Computed values

Cs2PtCl6(110)/CuInSe2(110) interface
functional: r2SCAN+rVV10
work of separation: 0.196 J/m²
shortest distance across: 2.45 Å
interface dipole: 0.216 eV

Rb2PtS2(001)/cubic ZnS(110) interface
functional: r2SCAN+rVV10
work of separation: 0.250 J/m²
shortest distance across: 3.35 Å
interface dipole: -1.32 eV

ZrOsGe (No. 189)
functional: the RPA on formation and cohesion (on r2SCAN's orbitals)
cohesive energy by the RPA: 6.83 eV per atom

bilayer Bi3Se4
functional: r2SCAN+rVV10
normal stiffness: 32.4 GPa/nm
shear stiffness: 17.0 GPa/nm
gap between the layers' outermost nuclei: 2.69 Å

R-3m Sb2Te3(0001) on Pna21 CdP2(100)
functional: r2SCAN+rVV10
work of separation: 0.401 J/m²
shortest distance across: 2.95 Å
interface dipole: -0.106 eV

BiGeTe3 (No. 162)
functional: rVV10
magnetic moment: 0.00 μB per atom

Pm-3m LaZn(111) on Fm-3m Cu(111), fit 4
functional: r2SCAN+rVV10
work of separation: 2.72 J/m²
shortest distance across: 2.46 Å
contact potential: -1.24 eV

Fd-3m ScNi2(100) on Pmn21 AgCd2GaS4(100)
functional: r2SCAN+rVV10
remark: this method failed a lab check: work of separation
work of separation: 2.63 J/m²

R-3m Sb(0001) on P-3m1 La2O3(0001)
functional: r2SCAN+rVV10
shortest distance across: 3.19 Å
interface dipole: 0.362 eV

Cu2ZnGeS4(110)/TiNiSn(110) interface
functional: r2SCAN+rVV10
work of separation: 2.07 J/m²
shortest distance across: 2.16 Å
interface dipole: 0.785 eV

PbZr0.5Ti0.5O3/SrSnO3 on SrSnO3(001)
functional: a dielectric-dependent hybrid + SOC
remark: this method failed a lab check: barrier for electrons
electron barrier from the first layer into the second: -0.397 eV

Zr5Ge3(0001) on a La2GeI2(0001) substrate
functional: r2SCAN+rVV10 with HSE06 band edges
remark: this method failed a lab check: a barrier's change between two metals on one substrate
electron barrier: -0.0810 eV
hole barrier: 0.717 eV

rhombohedral Al2O3(11-23)/LiCl(100) interface
functional: r2SCAN+rVV10
work of separation: 1.19 J/m²
shortest distance across: 1.97 Å
interface dipole: -0.478 eV

LaInO3/BaTiO3 on PrScO3(001)
functional: a dielectric-dependent hybrid + SOC
remark: this method failed a lab check: barrier for electrons
electron barrier from the first layer into the second: -1.64 eV

HfCuGeAs (P4/nmm), (112) surface
functional: r²SCAN
surface energy: 1.23 J/m²

Fd-3m NdPt2(100) on I-4 ZnGa2Se4(100)
functional: r2SCAN+rVV10
remark: this method failed a lab check: work of separation
work of separation: 2.16 J/m²

K2PtCl4(201)/InP(110) interface
functional: r2SCAN+rVV10
work of separation: 0.252 J/m²
shortest distance across: 2.74 Å
interface dipole: -1.30 eV

ZrS(001)/LiCl(100) interface, coincidence cell 2
functional: r2SCAN+rVV10
remark: this method failed a lab check: work of separation
work of separation: 0.273 J/m²

Ca(111)/C-ended WC(0001) (tungsten carbide type)
functional: r2SCAN+rVV10
work of separation: 3.92 J/m²
work of adhesion (at most twice the metal's surface energy): 1.12 J/m²
contact angle: 0 degrees
spacing: 1.63 Å

Fm-3m TiN(100) on I41/amd ThCl4(001)
functional: r2SCAN+rVV10 with HSE06 band edges
remark: this method failed a lab check: a barrier's change between two metals on one substrate
electron barrier: 0.540 eV
hole barrier: 4.54 eV

BeO(10-10)/TiO2(110) (P42/mnm) interface, coincidence cell 3
functional: r2SCAN+rVV10 with HSE06 band edges
valence offset (film less substrate): -0.280 eV
conduction offset (film less substrate): 5.94 eV

cubic perovskite SrMnO3
functional: r²SCAN
bulk modulus: 193 GPa
experiment: SrMnO3 (4-layer polytype, P63/mmc): bulk modulus 115.6 GPa (powder, synchrotron XRD in diamond anvil cell)

amorphous Ti0.9Al0.1O1.95 on 4H-SiC
functional: r²SCAN
remark: a learned potential made the glass
insulator density: 3.34 g/cm³
insulator's optical permittivity: 4.57

TmAu(100) on a ZnGeP2(100) substrate
functional: r2SCAN+rVV10 with HSE06 band edges
remark: this method failed a lab check: a barrier's change between two metals on one substrate; 4f levels left out
electron barrier: 1.02 eV
hole barrier: 0.852 eV